Computed values

CdZnS2 in P63mc by r2SCAN => Tr(κ$_{L}$)/3 at room temperature 9.315 W/(m·K), κ$_{ph}$(300 K) perpendicular to the c axis 9.766 W/(m·K), phonon thermal conductivity along the c-axis at room temperature 8.412 W/(m·K), average lattice thermal conductivity of the isotopically pure crystal at room temperature 9.784 W/(m·K)
delafossite CuScO$_{2}$ in R$\bar{3}$m by PBEsol => Tr(κ$_{L}$)/3 at room temperature 15.59 W/(m·K), κ$_{ph}$(300 K) perpendicular to the c axis 14.77 W/(m·K), phonon thermal conductivity along the c-axis at room temperature 17.22 W/(m·K), average lattice thermal conductivity of the isotopically pure crystal at room temperature 15.78 W/(m·K)
zinc-blende InP in F-43m, -0.75% biaxial strain in the (110) plane by PET-MAD-S 1.6 (machine-learned potential) => Tr(κ$_{L}$)/3 at room temperature 73.47 W/(m·K), average lattice thermal conductivity of the isotopically pure crystal at room temperature 74.25 W/(m·K) [measured: unstrained InP (zincblende, F-43m): thermal conductivity 0.7 W/(cm K) (300 K)]
GaBN2 in P-4m2 by r2SCAN (remark: doubtful: two programs disagree under PBEsol) => Tr(κ$_{L}$)/3 at room temperature 80.02 W/(m·K), phonon thermal conductivity along the c-axis at room temperature 68.46 W/(m·K)
zinc-blende CdTe in F-43m by r2SCAN => Tr(κ$_{L}$)/3 at room temperature 6.500 W/(m·K), average lattice thermal conductivity of the isotopically pure crystal at room temperature 6.640 W/(m·K) [measured: thermal conductivity 7.5 W/(m K) (300 K)]
delafossite CuAlO$_{2}$ in R$\bar{3}$m by PET-OMat-S (machine-learned potential) => Tr(κ$_{L}$)/3 at room temperature 48.02 W/(m·K), κ$_{ph}$(300 K) perpendicular to the c axis 41.77 W/(m·K), phonon thermal conductivity along the c-axis at room temperature 60.52 W/(m·K), average lattice thermal conductivity of the isotopically pure crystal at room temperature 48.63 W/(m·K) [measured: thermal conductivity 3.5 W/(m K) (delafossite, 298 K), thermal conductivity 3.5 W/(m K) (delafossite, 298 K, bulk material)]
HgZnSe2 in P-4m2, at 3 GPa by r2SCAN => Tr(κ$_{L}$)/3 at room temperature 1.399 W/(m·K), κ$_{ph}$(300 K) perpendicular to the c axis 1.638 W/(m·K), phonon thermal conductivity along the c-axis at room temperature 0.921 W/(m·K), average lattice thermal conductivity of the isotopically pure crystal at room temperature 1.409 W/(m·K)
Al3 P2 Sb1 in P3m1, -2.4% uniaxial strain along [11-20] by PET-OMAD-S+D3(BJ) (machine-learned potential) => Tr(κ$_{L}$)/3 at room temperature 21.45 W/(m·K), κ$_{ph}$(300 K) perpendicular to the c axis 25.67 W/(m·K), phonon thermal conductivity along the c-axis at room temperature 13.00 W/(m·K), average lattice thermal conductivity of the isotopically pure crystal at room temperature 21.62 W/(m·K)
Ge1 Si1 in Pmma by PET-MAD-S 1.6 (machine-learned potential) => Tr(κ$_{L}$)/3 at room temperature 59.59 W/(m·K), average lattice thermal conductivity of the isotopically pure crystal at room temperature 68.48 W/(m·K)
Ge1 Si3 in P$\bar{4}$m2 by PET-MAD-S 1.6 (machine-learned potential) => Tr(κ$_{L}$)/3 at room temperature 84.39 W/(m·K), κ$_{ph}$(300 K) perpendicular to the c axis 90.50 W/(m·K), phonon thermal conductivity along the c-axis at room temperature 72.17 W/(m·K), average lattice thermal conductivity of the isotopically pure crystal at room temperature 94.27 W/(m·K) [measured: Si0.75Ge0.25 (alloy, amorphous): thermal conductivity 0.76 W/(m K) (film, differential 3-omega), thermal conductivity 0.76 W/(m K) (298 K, sputtered film, out-of-plane)]
GaAl2Sb3 in P3m1, at 2 GPa by PET-OMAD-S (machine-learned potential) => Tr(κ$_{L}$)/3 at room temperature 28.18 W/(m·K), κ$_{ph}$(300 K) perpendicular to the c axis 28.83 W/(m·K), phonon thermal conductivity along the c-axis at room temperature 26.88 W/(m·K), average lattice thermal conductivity of the isotopically pure crystal at room temperature 28.71 W/(m·K)
Mg1 Te1 in F$\bar{4}$3m by PET-OMAD-S (machine-learned potential) => Tr(κ$_{L}$)/3 at room temperature 9.602 W/(m·K), average lattice thermal conductivity of the isotopically pure crystal at room temperature 9.897 W/(m·K)